Compound  Space group  Case  Method  Result  observed
hcp Sn  P6_3/mmc, No. 194  -  PBE+rVV10L  volume 27 Å³ per atom  Sn (I41/amd): volume 27.06 Å³/atom (298 K, diffraction)
Sr2ZrTiO6  I4/m  -  r2SCAN  energy relative to the Amm2 structure -26.20 meV/atom  -
triclinic ordered Cd0.5Zn0.5O  P1, No. 1  Cm ordering, 58% unlike pairs  PBEsol  theoretical band gap 0.0 eV  -
hexagonal HfCo3C2  P6/mmm, No. 191  constrained to the HfCo3B2 lattice  PBEsol  magnetic moment 0.0 μB per atom  -